TaMoIr2Co4 (space group Amm2), neutral Ir vacancy, 32-atom cell / r2SCAN+rVV10 / mean density of states in a window of roughly ±0.4 eV centred on E_F 0.699 states/eV per atom / spin polarization around the Fermi energy -25.09 % / M_tot per cell 13.38 μB / largest on-site spin moment 1.317 μB
YbGd2In3 (space group P-3m1) / AM05+U (remark: 4f moments left out) / mean density of states in a window of roughly ±0.4 eV centred on E_F 0.587 states/eV per atom / spin polarization around the Fermi energy 5.80 % / largest on-site spin moment 6.996 μB
La5As4S (space group I4/mmm), (110) facet, 6.1 Å film / HSE / mean density of states in a window of roughly ±0.2 eV centred on E_F 0.261 states/eV per atom
Zr3S2Se4 (space group C2/m), 2D sheet, 2 layers / r2SCAN+D3(BJ) / cleavage energy 0.4 J m-2
MnFeAl2 (space group I-4m2), point defect Ge(Al) (site 2 of 2), 1 in 18 / r²SCAN / unit-cell edge length a 3.661 angstrom / unit-cell parameter c 7.929 angstrom / average distance from the impurity site to the 12 nearest atoms 2.665 angstrom / per-atom volume change ΔV/V_0 -0.292 %
blossite (copper pyrovanadate), (010) facet, 15.2 Å film / HSE (remark: not the ground state) / theoretical bandgap 2.6 eV [measured: bulk Cu2V2O7 (Fdd2): band gap = 2.13 eV (powder, diffuse reflectance)]
BaCa3Pd (space group I4mm) / r²SCAN / theoretical bandgap 0.0 eV
KZrTe2, (11-20)-oriented film, about 8 Å thick (on the ordered crystal's own axes), with Na for the outermost K / HSE / theoretical bandgap 0.0 eV